Simulation summary

## Li2TiMoO6 [R3]
PET-OMAD-S (machine-learned potential) results
bulk modulus B0: 108 GPa

## dhcp Al
SevenNet-0 (machine-learned potential) results
bulk modulus B0: 79 GPa
measured: Al (Fm-3m): bulk modulus = 70 GPa (typical value)

## C6Si5Sn [#8]
SevenNet-l3i5 (machine-learned potential) results
bulk modulus B0: 194 GPa

## Cd4S2SeTe [#1]
SevenNet-0 (machine-learned potential) results
bulk modulus B0: 42 GPa

## ordered Sn0.3Si0.7 [#160]
MACE-MPA-0 (machine-learned potential) results
bulk modulus B0: 75 GPa

## BaO3Ta [#221]
DFT (PBE) results
bulk modulus B0: 178 GPa

## CdHg2S3 [C222]
MACE-MPA-0 (machine-learned potential) results
bulk modulus B0: 49 GPa

## AlGa2InO6 [#146]
r2SCAN meta-GGA results
bulk modulus B0: 214 GPa

## CsCl-type LiPd [#221]
SevenNet-l3i5 (machine-learned potential) results
bulk modulus B0: 61 GPa

## YZn [#166]
DFT (PBEsol) results
bulk modulus B0: 54 GPa
measured: YZn (Pm-3m): bulk modulus = 62 GPa

## CuPt-ordered InGaAs2 [R3m]
MACE-MPA-0 (machine-learned potential) results
bulk modulus B0: 53 GPa

## rutile NbO2 [P42/mnm]
DFT (PBE) results
bulk modulus B0: 234 GPa
measured: NbO2 (phase not stated): bulk modulus = 236 GPa (298 K, adiabatic)

## SiSr2 [#225], on the lattice of Ca2Si
r2SCAN meta-GGA results
bulk modulus B0: 60 GPa

## Co3Pd [#65]
EAM (force field) results
bulk modulus B0: 175 GPa

## Cu6NiPt [#225]
DFT (PBE) results
bulk modulus B0: 162 GPa

## AlO3Y [#155]
DFT (PBEsol) results
bulk modulus B0: 182 GPa
measured: AlO3Y (GdFeO3-type perovskite, Pnma): bulk modulus = 192 GPa (isothermal, from high-pressure compression)

## Bi3Eu [#123]
r2SCAN meta-GGA results
bulk modulus B0: 49 GPa

## O4RuTi [#113]
SevenNet-0 (machine-learned potential) results
bulk modulus B0: 223 GPa

## TeSiO4 [Cmmm]
DFT (PBEsol) results
bulk modulus B0: 206 GPa

## MgNa2O6Si2 [#148]
MACE-MPA-0 (machine-learned potential) results
bulk modulus B0: 56 GPa

## Lu4N3P [#221]
DFT (PBE) results
remark: doubtful
bulk modulus B0: 137 GPa

## CuO4Zn3 [#156]
MACE-MPA-0 (machine-learned potential) results
bulk modulus B0: 128 GPa

## Ge2Se3Sn [#156]
PET-MAD-S 1.6 (machine-learned potential) results
remark: doubtful: it relaxed to a cell whose proportions differ from the given one's by over 8%
bulk modulus B0: 28 GPa

## L12-ordered AuCu3, on the lattice of Co3Au
DFT (PBEsol) results
bulk modulus B0: 229 GPa
measured: unstrained AuCu3 (Pm-3m): bulk modulus = 152 GPa

## HfPt2S8Sn [#12]
PET-OMat-S (machine-learned potential) results
bulk modulus B0: 42 GPa

## Al10CoMo [#148]
PET-OMat-S (machine-learned potential) results
bulk modulus B0: 115 GPa

## cassiterite (O2Sn)
AM05 results
bulk modulus B0: 186 GPa
measured: bulk modulus = 212.3 GPa (single crystal, 298 K, ultrasonic pulse superposition)

## Al4AsPSb2 [#1]
PET-OMat-S (machine-learned potential) results
bulk modulus B0: 60 GPa

## SnSiC2 [R3m]
PBEsol+D3 results
bulk modulus B0: 167 GPa

## Sc2FeSe4 [Fd-3m]
PET-OMat-S (machine-learned potential) results
bulk modulus B0: 61 GPa

## FeMnPt6 [#225]
DFT (PBE) results
bulk modulus B0: 221 GPa

## CuO3Zn2 [#156]
MACE-MPA-0 (machine-learned potential) results
bulk modulus B0: 123 GPa